Nb5PdAu4 (space group P4/mmm, no. 123) by r²SCAN → unscreened plasma energy of free electrons 6.35 eV, least unscreened plasma energy over polarisations 4.80 eV, lowest plasmon 13.06 eV, plasmonic quality −ε1/ε2 at 633 nm 0.51, sunlight absorbed by an opaque piece 33 %, daylight through a 10 nm film 27 %
Mg7Pt2Au2 (space group Imm2, no. 44) by r²SCAN → interband ε2 (3 eV) 7.0, interband ε2 (5 eV) 3.5
V6O5F19 (space group Cm, no. 8) by r²SCAN+U+rVV10 → volume 11.9 Å³ per atom
Li4TiMoO6 (space group C2, no. 5) by r²SCAN+U → electron mass (at 5° from [101]) 1.8 m_e, electron mass (along b) 2.5 m_e, electron mass (at 6° from [10−1]) 6.9 m_e
ScZr2In (space group P4/mmm, no. 123) by r²SCAN → interband ε2 (0.5 eV) 65, interband ε2 (0.75 eV) 59, interband ε2 (1 eV) 42, interband ε2 (1.25 eV) 31, interband ε2 (1.5 eV) 34, interband ε2 (2 eV) 19
YPdCuZn (space group R3m) by r²SCAN → reflectance (450 nm) 44 %, reflectance (550 nm) 57 %, reflectance (633 nm) 68 %, reflectance (650 nm) 70 %
La2MnIn8 (space group P4/mmm, no. 123) by r²SCAN → nearest neighbours (Mn–In) 2.84 Å, nearest neighbours (In–In) 3.04 Å, nearest neighbours (La–In) 3.33 Å
HfPd4In3 (space group I4/mmm, no. 139) by r²SCAN → unscreened plasma energy of free electrons 4.87 eV, least unscreened plasma energy over polarisations 2.51 eV, lowest plasmon 12.73 eV, plasmonic quality −ε1/ε2 at 633 nm 0.28, sunlight absorbed by an opaque piece 41 %, daylight through a 10 nm film 28 %
K2PaF6 (space group P-62m, no. 189) by r²SCAN shifted to the HSE06 gap → refractive index at long wavelengths 1.51, electronic permittivity 2.27, refractive index at 589 nm 1.52, birefringence at long wavelengths 0.028, birefringence at 589 nm 0.040, Abbe number 46
post-perovskite CaRuO3 by r²SCAN → bulk modulus 176 GPa
BaScO3 (space group Pm-3m, no. 221) by r²SCAN → interband ε2 (3 eV) 0.04, interband ε2 (5 eV) 0.01
Sc2CuGe (space group P2_1/m, no. 11) by r²SCAN → calculated band gap 0.00 eV
K3AlTe3 (space group P2_1/c, no. 14) by r²SCAN+rVV10 → mean Bader charge (K) 0.80 e, mean Bader charge (Al) 1.98 e, mean Bader charge (Te) -1.46 e
CaIrN (space group P4_2/mmc, no. 131) by r²SCAN → nearest neighbours (Ir–N) 1.86 Å, nearest neighbours (Ca–N) 2.59 Å
Cs2RbK3F6 (space group C2/m) by r²SCAN + SOC → valence spin splitting 0.00 meV, valence spin splitting coefficient α 0.00 eV Å, conduction spin splitting 0.00 meV, conduction spin splitting coefficient α 0.00 eV Å
AuTa2F12 (space group P-1) by r²SCAN+rVV10 → bulk over shear modulus 2.36, longitudinal sound speed 2.17 km/s, transverse sound speed 1.13 km/s, mean sound speed 1.26 km/s, Debye temperature 155 K, minimum lattice thermal conductivity 0.42 W/(m K)
ZrO2 (space group C2/m, no. 12) by HSE06 → calculated least direct gap 6.10 eV, calculated band gap with spin-orbit coupling 5.67 eV; vs measured: ZrO2 (monoclinic, P21/c): smallest direct gap 5.3 eV (electron energy loss spectroscopy); ZrO2 (phase not stated): band gap 5.8 eV
MnCr2Te6 (space group C2/m, no. 12) by r²SCAN+rVV10 → elastic constant (C11) 42.5 GPa, elastic constant (C12) 29.3 GPa, elastic constant (C13) 25.9 GPa, elastic constant (C22) 76.0 GPa, elastic constant (C23) 18.6 GPa, elastic constant (C33) 74.1 GPa
TlMgSbI6 (space group P312, no. 149) by r²SCAN+rVV10 → calculated least direct gap with spin-orbit coupling 2.08 eV
CaSc2O4 (space group Fd-3m, no. 227) by r²SCAN → shear modulus 51.8 GPa, Young's modulus 139 GPa, Poisson ratio 0.34, density 3.46 g/cm³, hydrostatic bulk modulus 145 GPa, universal anisotropy index 1.3; vs measured: CaSc2O4 (Pnma): density 3.89 g/cm³
Sr3Pd3Al8 (space group Immm, no. 71) by r²SCAN → reflectance (450 nm) 54 %, reflectance (550 nm) 55 %, reflectance (633 nm) 59 %, reflectance (650 nm) 61 %
HfRhGe (space group P-62m) by r²SCAN → resistivity times mean free path along worst axis 25.0 ×10⁻¹⁶ Ω m²
K3Sr2PtO6 (space group C2/m, no. 12) by r²SCAN → magnetic moment 0.00 μB per atom
RbTl2Sn2Cl7 (space group Imm2, no. 44) by r²SCAN+rVV10 → mean Bader basin volume (Rb) 30.9 Å³, mean Bader basin volume (Tl) 32.6 Å³, mean Bader basin volume (Sn) 22.8 Å³, mean Bader basin volume (Cl) 34.2 Å³
ErNiGe2 (space group Immm) by r²SCAN → field gradient Vzz (Ni) 2.30 ×10²¹ V/m², field gradient's asymmetry (Ni) 0.86, quadrupole coupling size (Ni) 9.01 MHz, highest NQR line (Ni) 5.02 MHz
Ca3Y3MnSe8 (space group R-3m, no. 166) by HSE06 → calculated band gap 0.00 eV
Sr2CaAl9 (space group R-3m) by r²SCAN → states at the Fermi level 0.41 per eV per atom
NaMgInBr6 (space group P-31c, no. 163) by r²SCAN+rVV10 shifted to the HSE06 gap → refractive index at 589 nm (across c) 1.94, refractive index at 589 nm (along c) 1.91
Eu3Zn2Sb3O14 (space group R-3m, no. 166) by r²SCAN → effective density of valence states at 300 K 1.7e+20 per cm³, distance to the next valence band of its spin 0.00 eV, distance to the valence top of the other spin 0.30 eV
KNpVO6 (space group C2, no. 5) by r²SCAN → electron density of states mass 5.3 m_e, effective density of conduction states at 300 K 3.1e+20 per cm³, distance to the next conduction band of its spin 0.23 eV, distance to the conduction bottom of the other spin 0.42 eV, hole density of states mass 24 m_e, effective density of valence states at 300 K 2.9e+21 per cm³
YNi3ZnAl (space group P2/m, no. 10) by r²SCAN → mean Bader charge (Y) 1.69 e, mean Bader charge (Ni) -0.95 e, mean Bader charge (Zn) -0.40 e, mean Bader charge (Al) 1.54 e
KNbBr6 (space group F-43m, no. 216) by HSE06 → calculated band gap 2.16 eV